Simulation summary

formula  symmetry  system  experiment  method  remark  theoretical lowest direct band-gap energy E_dir [eV]
greenockite (cadmium sulfide)  -  +2.4% axial strain along [0001] at fixed cross-section  unstrained CdS (P63mc): band gap 2.42 eV  HSE06@PBE  -  2.021
trigonal W2Mo2S5Se3  P3m1, #156  biaxially strained by +1.2% in the (0001) plane  -  DFT (LDA)  doubtful: the gap is so narrow that the bands may be crossed or inverted  0.752
orthorhombic W2Se3Te  Pmn21, #31  -  -  HSE06@PBE  -  1.276
MgSnO2  P21/m  -1% uniaxial strain along [010]  -  r2SCAN0  -  3.966